First-principles data

We ran DFT-r2SCAN on orthorhombic lithium borohydride (Pmn21, orthorhombic) and found that its atomic volume is 9 Å3/atom.

We ran DFT-r2SCAN on 1T-lithium titanium disulfide (spin-paired calculation) and found that its atomic volume is 16 Å3/atom. Experiment gives LiTiS2 (P-3m1) a volume of 16.03 Å³/atom (diffraction).